First-principles data

1. C3 Ga2 Li3 (space group P$\bar{3}$m1): r²SCAN+rVV10 volume 12 Å³ per atom
2. Ga2 Ge2 O7 (space group P2/m): r2SCAN volume 10 Å³ per atom
3. La1 O1 Se1 (space group P2$_{1}$/c): HSE06 volume 22 Å³ per atom
4. CsIr3O6 (space group P63/mmc), no spin: r2SCAN volume 17 Å³ per atom
5. Cs1 N4 Ta1 W1 (space group P6$_{3}$): r²SCAN+rVV10 volume 21 Å³ per atom
6. Li2MgZr2N4 (space group R-3m): r2SCAN volume 11 Å³ per atom
7. Ge3 Ta5 (space group I4/mcm): r2SCAN volume 16 Å³ per atom
8. Cu2 Ir13 O30 (space group Pm): r2SCAN volume 11 Å³ per atom
9. Mg2In3 (space group Cmmm): r²SCAN+rVV10 volume 23 Å³ per atom
10. As2 Cs1 Os8 Si6 (space group P4/mmm): r2SCAN volume 16 Å³ per atom
11. La1 S6 Sc4 (space group Cmcm): r2SCAN volume 20 Å³ per atom
12. Lu7 Pd6 (space group Pmm2): r²SCAN+rVV10 volume 21 Å³ per atom
13. In1 Na1 S2 (space group R$\bar{3}$m): r2SCAN volume 21 Å³ per atom [experiment: volume 20.76 Å³/atom (diffraction)]
14. Ca7Ga16SiSe16S16 (space group P2): r²SCANh volume 24 Å³ per atom
15. CsNb18V12Mo2Cr15Si8Te2 (space group P-6m2): r2SCAN volume 16 Å³ per atom
16. Ba1 P2 Th1 (space group R$\bar{3}$m): r2SCAN volume 30 Å³ per atom